ordered InSb₀.₂₅As₀.₇₅ (P-43m, cubic); PET-OMat-S+D3(BJ) (machine-learned potential); volume per atom: 30.2 A^3/atom
Al₂NP (R3m, rhombohedral), silicon dopant on an aluminum site (4-fold site), with 7.14% silicon; DFT (PBE); calculated energy gap between occupied and unoccupied states: 0.000 eV; calculated widest DOS gap near the Fermi level EF: 0.269 eV
Pt3PdBi8 (R-3); PET-OMat-S (machine-learned potential); lowest optical phonon frequency at Γ (imaginary shown as negative): 16.60 1/cm
ordered MoS₀.₅Se₁.₅ (P2₁/m, monoclinic), nanosheet, 2 layers thick; optB86b-vdW (remark: doubtful); average electron effective mass: 1.01 m0
InGaNSb (P3m1); DFT (PBEsol); DOS near EF (about ±0.2 eV): 0.215 states/eV per atom
ScGaAlN₃ (P3m1, trigonal), neutral gallium antisite on the scandium site, 24-site supercell; DFT (PBE); average outward displacement of the defect's nearest neighbors: -0.029 Å; greatest distance moved by any host atom: 0.048 Å
WSeTe (Pm, monoclinic), nanosheet, 2 layers thick; r²SCAN+D3(BJ); cleavage energy: 0.45 J m-2
TaN, (11-20) film, about 10 Å thick; DFT (PBE); workfunction: 4.43 eV
WSTe (P-6m2, hexagonal); PBE+D3(BJ); cell parameter a: 3.308 Å; c-axis length: 12.94 Å
ordered W₀.₅Mo₀.₅ (010) (Cmmm, orthorhombic), 4.5 Å thick layer; WC; calculated bandgap energy: 0.00 eV
rock-salt HfC (Fm-3m), Ti substituting for Hf, 1 in 16; r2SCAN meta-GGA; cell parameter a: 4.618 Å; avg. dopant–NN distance (6 neighbors): 2.276 Å; per-atom volume change ΔV/V0: -1.015 %
ordered Sn₀.₅Si₀.₃₇₅Ge₀.₁₂₅ (Cm, monoclinic); PET-OMat-S (machine-learned potential); aggregate compressional wave velocity VP: 4.498 km s⁻¹; polycrystalline shear wave velocity: 2.646 km s⁻¹; Debye temperature from elastic constants: 286.3 K
CoNiGeSi (Pmc21); DFT-LDA; DOS near EF (about ±0.2 eV): 0.341 states/eV per atom
NiAs-type SnCu; PBE+D3(BJ); volume per atom: 19.0 A^3/atom [observed: volume = 19.33 Å³/atom (diffraction)]
ordered MgSn₀.₅Ge₀.₅N₂ (Pc, monoclinic); PET-OMat-S (machine-learned potential); Debye temperature from elastic constants: 552.9 K
VMoN₂ (11-20) (P-6m2, hexagonal), 6.9 Å thick layer; PET-MAD-S 1.6 (machine-learned potential); γ_surf: 2.70 J m-2
PtPdSi₂ (Pmn2₁, orthorhombic), gallium dopant on a silicon site (site 2 of 2), with 25% gallium; DFT (PBEsol); cell parameter a: 3.513 Å; length of lattice vector b: 5.589 Å; c-axis length: 6.068 Å; avg. dopant–NN distance (8 neighbors): 2.625 Å; per-atom volume change ΔV/V0: 1.177 %
CdMn₃Te₄ (10-10) (P-3m1, trigonal), 3.7 Å thick layer; RPBE (remark: not the ground state); workfunction: 4.34 eV
scandium oxide (10-11) (R-3c, rhombohedral), 4.4 Å thick layer; MACE-MPA-0+D3(BJ) (machine-learned potential); γ_surf: 1.67 J m-2
CaCdF₄ (101) (P4/mmm, tetragonal), 12.7 Å thick layer; revPBE+D3(BJ); conduction band minimum below the vacuum level: 3.68 eV
ordered Si₀.₅Sn₀.₅ (11-20) (R-3m, rhombohedral), 6.4 Å film with H-terminated surfaces; PW91; calculated direct band gap: 1.342 eV
WSSe (R3m), sheet, 1 layer; PET-MAD-S 1.6 (machine-learned potential) (remark: doubtful: it includes the strain energy of another functional's geometry); heat of formation: -0.76 eV per atom
Hf₂Zr₂C₃N (C2/m, monoclinic), niobium dopant on a zirconium site, doped with 12.5% niobium, biaxially strained by +0.8% in the ordered crystal's own (10-10) plane; DFT (PBE); cell parameter a: 5.656 Å; length of lattice vector b: 3.320 Å; c-axis length: 10.97 Å; avg. dopant–NN distance (6 neighbors): 2.296 Å; per-atom volume change ΔV/V0: -0.435 %
Cd3In (Pm-3m); SevenNet-0 (machine-learned potential); volume per atom: 24.4 A^3/atom
CoPd (11-20) (R-3m, rhombohedral), 8.0 Å thick layer; DFT (PBE); γ_surf: 1.68 J m-2
AuAlTe₂ (R3m, rhombohedral); DFT (PBEsol); cell parameter a: 4.461 Å; c-axis length: 21.00 Å; crystal density: 6.595 g/cm^3; ⟨dNN⟩: 2.637 Å; shortest nearest-neighbor distance: 2.571 Å
gold dioxide, (001)-oriented film, thickness ≈ 7 Å; r2SCAN meta-GGA; DOS near EF (about ±0.2 eV): 0.895 states/eV per atom
3R-copper indium oxide; PBE+D3; calculated widest DOS gap near the Fermi level EF: 0.404 eV; calculated energy gap between occupied and unoccupied states: 0.404 eV
ZnSnAs2 (P3m1), (11-20) surface, 4.2 Å film; DFT-LDA; conduction band minimum below the vacuum level: 4.08 eV
La₃ZnO₄ (P-43m, cubic); DFT (PBE); calculated bandgap energy: 0.00 eV
ordered CuIn₀.₅Ga₀.₅O₂ (P-3m1, trigonal); SevenNet-0 (machine-learned potential) (remark: without LO-TO splitting); highest phonon wavenumber at q = 0 (without LO–TO splitting): 719 1/cm
PdAu, (11-20)-oriented film, ~7 Å thick ({110} of the parent cubic lattice); DFT (PBEsol) (remark: doubtful); DOS near EF (about ±0.2 eV): 0.777 states/eV per atom